Q: What does PBEsol give for RbCu₂AgTeSe (No. 8)?
A: The mean atomic volume is 29.6 Å^3/atom.

Task: estimate the r2SCAN result for Co2Fe3 (C2/m).
Answer: mean atomic volume 11.4 Å^3/atom

Q: What does mBEEF give for ScPdSn (F-43m)?
A: The mean atomic volume is 21.5 Å^3/atom.

Q: What does r2SCAN+D3(BJ) give for Ba₂GaNbO₆ (No. 225)?
A: The mean atomic volume is 13.0 Å^3/atom.

Task: estimate the PBEsol result for YZnSbO (No. 129).
Answer: mean atomic volume 18.9 Å^3/atom

Task: estimate the PBEsol result for TiVSi₂C₄ (No. 6).
Answer: mean atomic volume 11.2 Å^3/atom

Task: estimate the r2SCAN result for Mg₂PbSiBi₄ (No. 82).
Answer: mean atomic volume 36.2 Å^3/atom

Task: estimate the HSE06 result for RbVOCl₄ (No. 5).
Answer: mean atomic volume 28.2 Å^3/atom

Task: estimate the PBEsol result for MgAgPtZn (No. 216).
Answer: mean atomic volume 15.3 Å^3/atom

Q: What does MACE-MPA-0 (machine-learned potential) give for Mg3Y6Cu2Ni (Cmmm)?
A: The mean atomic volume is 24.1 Å^3/atom.

Q: What does PBEsol give for CsVN2 (Fd-3m)?
A: The mean atomic volume is 17.7 Å^3/atom.

Task: estimate the LDA result for hcp Ag.
Answer: mean atomic volume 16.1 Å^3/atom
When it is measured, the volume is 17.81 Å³/atom (diffraction).

Task: estimate the rVV10 result for body-centered cubic Na (-1.5% biaxial strain in the (111) plane) (remark: doubtful: the k-mesh, or the interpolation on it, may be too coarse).
Answer: mean atomic volume 34.1 Å^3/atom
Experiment gives unstrained Na (Im-3m) a volume of 37.98 Å³/atom (78 K, diffraction).

Task: estimate the r2SCAN+SOC result for Hg₃ZnSeTe₃ (No. 6).
Answer: mean atomic volume 31.9 Å^3/atom

Q: What does BEEF-vdW give for rocksaline MgMoN₂ (+2% uniaxial strain along [0001])?
A: The mean atomic volume is 10.0 Å^3/atom.
Experimentally, unstrained MgMoN2 (P63/mmc) has a volume of 9.68 Å³/atom (298 K, diffraction).

Task: estimate the PBEsol result for Ga₂AlP₂N (No. 44).
Answer: mean atomic volume 16.5 Å^3/atom

Task: estimate the LDA result for Au₂Ga₂SeTe₃ (No. 5).
Answer: mean atomic volume 27.3 Å^3/atom

Task: estimate the TM result for Zn₂SSe (No. 115) (at 1.5 GPa).
Answer: mean atomic volume 20.4 Å^3/atom

Q: What does PBEsol give for HfSiCSn (No. 160)?
A: The mean atomic volume is 18.4 Å^3/atom.

Task: estimate the LDA result for Si (Ia-3).
Answer: mean atomic volume 17.9 Å^3/atom
When it is measured, the volume is 18.26 Å³/atom (diffraction).

Q: What does PBEsol give for wurtzite ZnO (No. 186) (-0.5% uniaxial strain along [1-100])?
A: The mean atomic volume is 11.8 Å^3/atom.
When unstrained ZnO (P63mc) is measured, the volume is 11.90 Å³/atom (298 K, diffraction).

Q: What does Tersoff (force field) give for GeSi₇ (No. 156) (-0.5% biaxial strain in the (10-10) plane)?
A: The mean atomic volume is 20.2 Å^3/atom.

Q: What does HSE06 give for LaPtNiZn (No. 160)?
A: The mean atomic volume is 19.6 Å^3/atom.

Task: estimate the r2SCAN+rVV10 result for Co₄AlIn₂Ge (No. 47).
Answer: mean atomic volume 13.3 Å^3/atom